When ScZnPO (P4/nmm) is calculated with PBEsol, the electron effective mass is 1.28 m_e.

When TaSi2 (Cmcm) is calculated with r2SCAN+D3(BJ), the formation energy is -0.30 eV/atom. Experimentally, TaSi2 (hexagonal, P6222) has a formation enthalpy of -119.3 kJ/mol.

We ran PET-OMat-S (machine-learned potential) on MgHg₃SeTe₂S (Pm) and found that its formation energy is -0.35 eV/atom.

We ran r2SCAN+SOC on NiPd₂Zn (Fm-3m) and found that its density of states within about 0.2 eV of the Fermi level is 0.817 states/eV per atom, its largest spin moment on one atom is 0.779 μB and its largest orbital moment on one atom, in size is 0.077 μB.

We ran HISS on Rb₅AuO₂Te (P4/mmm) and found that its calculated band gap is 2.75 eV.

We ran HSE06 on BaPdNiSi (R3m) and found that its calculated band gap is 0.00 eV.

When IrO2 (P42/mnm) (+2% uniaxial strain along [100]) is calculated with r2SCAN, the volume is 10.6 Å³/atom. Measurements on unstrained IrO2 (P42/mnm) find a volume of 10.68 Å³/atom (diffraction).

We ran r2SCAN on GaAl₂PSb₂ (Imm2) and found that its hole mass (harmonic mean over directions) is 0.193 m_e.

We ran LDA on CaI₂ (calcium diiodide) (R-3m) and found that its calculated smallest direct gap is 3.833 eV.

We ran PET-OMat-S+D3(BJ) (machine-learned potential) on ZrO2 (Pnma) and found that its volume is 11.8 Å³/atom. In the lab, ZrO2 (P21/c) shows a volume of 11.88 Å³/atom (diffraction).

When MgSe (magnesium selenide) (P4₂/mnm) is calculated with DSH, the calculated band gap is 4.43 eV. In experiments on MgSe (zinc blende, F-43m), the band gap is 4.05 eV (300 K).

We ran SevenNet-l3i5 (machine-learned potential) on TiV₄W (F-43m) (biaxially strained by -2% in the (001) plane) and found that its volume is 14.5 Å³/atom.

When Pt5Rh (P4/mmm) is calculated with HSE06, the calculated band gap is 0.00 eV.

When Ga₄AlBN₆ (R3) (+2% uniaxial strain parallel to [0001]) is calculated with r2SCAN, the lattice constant a is 5.295 Å, the lattice constant c is 15.26 Å, the density is 5.387 g/cm³, the mean distance to the nearest neighbour is 1.788 Å, the shortest distance from B to its first shell of neighbours is 1.642 Å and the longest distance from B to its first shell of neighbours is 1.708 Å.

We ran r2SCAN on YSeH (P6₃/mmc) and found that its formation energy is -1.65 eV/atom.

We ran PBEsol on TaHfWMo (P4mm) and found that its calculated band gap is 0.00 eV.

When Y₂ScInN₄ (Cmmm) is calculated with PBEsol, the volume is 13.2 Å³/atom.

We ran PBEsol on Ba3FeBi2O9 (P-3m1) and found that its magnetic moment is 0.23 μB/atom.

We ran HSE12+SOC on ZrNbC (P-62m) and found that its density of states within about 0.2 eV of the Fermi level is 0.511 states/eV per atom.

We ran HSE12 on ScYN₂ (Pmmn) and found that its calculated band gap is 1.32 eV.

When Zr₃RuAl₃Sn₂ (P-62m) is calculated with OFR2 (remark: doubtful: it includes the strain energy of another functional's geometry), the formation energy is -0.53 eV/atom.

We ran HSE06 on CoAg₅ (P4/mmm) and found that its formation energy is 0.07 eV/atom.

When Au₃AgCu₂ (P4/mmm) is calculated with r2SCAN+SOC, the formation energy is -0.07 eV/atom.

We ran r2SCAN on SrSe (strontium monoselenide) (R3m) and found that its lowest optical phonon at the zone centre (negative if imaginary) is 90.10 cm⁻¹, its mean lattice thermal conductivity at 300 K is 5.788 W/(m K), its lattice thermal conductivity across the c axis at 300 K is 5.783 W/(m K), its lattice thermal conductivity along the c axis at 300 K is 5.798 W/(m K) and its mean lattice thermal conductivity at 300 K with a single isotope of each element is 6.002 W/(m K).